DFT results

Cd6Te4SSe (space group Cm) was studied in LDA (remark: doubtful: it includes the strain energy of another functional's geometry), where its formation energy referenced to the Cm phases of Cd6S5Se and Cd6Te5Se equals 9.753 meV per atom. Within DD-r2SCANH, Lu3Au3Sb4 (space group I-43d) is found to have a theoretical maximum bandgap in the neighbourhood of the Fermi energy of 0.982 eV and a theoretical energy of the lowest unoccupied state relative to the highest occupied state of 0.982 eV. The point defect Ge_{Sb} (site 1 of 4) in Al7P2AsSb4 (space group R3m) (substituted fraction x = 1/16) was studied in r2SCAN, where its energy of substitution equals 0.75 eV. Hf5NbRu6 (space group Immm) was studied in r2SCAN, where its lattice parameter a equals 4.553 angstrom, its lattice parameter b equals 6.430 angstrom, its c equals 13.65 angstrom, its density ρ equals 13.23 g cm⁻³, its mean NN distance equals 2.770 angstrom and its closest atom–atom distance equals 2.764 angstrom. Within r2SCAN, a (100)-oriented HfZrCoSi2 surface (space group I-4m2) (3.8 Å thick) (remark: doubtful: it includes the strain energy of another functional's geometry) is found to have a surface energy σ of 1.64 J/m². Within HSE06, Zn2Si2PAs3 (space group C2) is found to have a theoretical maximum bandgap in the neighbourhood of the Fermi energy of 1.817 eV and a theoretical energy of the lowest unoccupied state relative to the highest occupied state of 1.817 eV. Within r2SCAN, the point defect Cl_{Te} (site 1 of 4) in HgZn3Te4 (space group Pm) (substituted fraction x = 1/16) is found to have a lattice parameter a of 7.217 angstrom, a lattice parameter b of 4.407 angstrom, a c of 7.721 angstrom, a ⟨d⟩ from the doped site to its 4 NNs of 3.010 angstrom and a change in cell volume per atom of 1.676 %. The point defect Cr_{Ti} in half-Heusler TiPtGe (Cr doping level: 25%) was studied in mBJ, where its total magnetic moment per cell equals 2 μB and its max. atomic spin moment m_s equals 2.143 μB. Within PBEsol, the point defect As_{Ge} (site 2 of 3) in IrGe4 (space group P3_121) (substituted fraction x = 1/24) is found to have an energy of substitution of -0.12 eV. Within LDA, the point defect Sn_{Mo} in ZnMoO4 (space group P2/c) (substituted fraction x = 1/4) (remark: doubtful: it includes the strain energy of another functional's geometry) is found to have an energy of substitution of 6.36 eV. Within PBEsol, a (010)-oriented Fe2Co2Al7 surface (space group C2/m) (3.7 Å thick) is found to have a magnetic moment per atom of 0.50 μB per atom. a (0001)-oriented Rh2NiAl4 surface (space group R-3m) (13.3 Å thick) was studied in HISS (remark: doubtful: it includes the strain energy of another functional's geometry), where its surface energy σ equals 1.66 J/m². A neutral Mn vacancy in MgMnSi (space group P4/nmm) (24-atom cell, from the pure elements) was studied in SevenNet-0 (machine-learned potential), where its formation energy E_f equals 0.72 eV. Within r2SCAN+D3(BJ)-ATM, the point defect P_{Te} (site 3 of 4) in MgCd5S2Te4 (space group P3m1) (substituted fraction x = 1/12) (remark: doubtful) is found to have a total magnetic moment per cell of 0.267 μB and a max. atomic spin moment m_s of 0.052 μB. Within PBEsol, Bi substituting for Te in a sheet of Pt3TeSe5 (1 in 4) (remark: doubtful) is found to have a work function φ of 5.48 eV. Zn2SiO4 phase II was studied in HSE06, where its V/N equals 11.5 Å^3/atom. In the lab, Zn2SiO4 (R-3) shows a volume of 12.52 Å³/atom (diffraction). The (11-20) surface of Ti4GaC2Se (space group P-6m2) (4.7 Å film) was studied in PBEsol, where its D(E) averaged from about 0.2 eV below to about 0.2 eV above E_F equals 0.766 states/eV per atom. Within MACE-MPA-0 (machine-learned potential), Ti2PtAl3 (space group P6_3/mmc) (remark: without LO-TO splitting) is found to have a highest-frequency Γ mode without LO–TO splitting of 434 1/cm. Within HSE06+D3(BJ), the point defect Sn_{i}^0 in Sn3Pt2S10 (space group P-3m1) (simulation box of 45 atoms) (remark: doubtful) is found to have a total magnetic moment per cell of 0.500 μB and a max. atomic spin moment m_s of 0.045 μB. Within r2SCAN+D3(BJ), a sheet of PdP2S6 (space group C2) (layer count 3) is found to have an ionization potential (IP) of 6.39 eV. Within vdW-DF2, 2H-TaS2 is found to have a D(E) averaged from about 0.4 eV below to about 0.4 eV above E_F of 0.676 states/eV per atom. The point defect Li_{Mg} (12-fold site) in Mg8LaZn4 (space group C2/m) (substituted fraction x = 1/16) was studied in r2SCAN, where its energy of substitution equals -0.05 eV. Within r2SCAN+D4+SOC, LiAg3Cl4 (space group I-42m) is found to have a theoretical smallest direct gap of 2.264 eV. Y2Sc6Sb7As (space group Imm2) was studied in PBEsol, where its formation energy referenced to the Cmmm phases of YSc3Sb4 and YSc3As4 equals 10.32 meV per atom.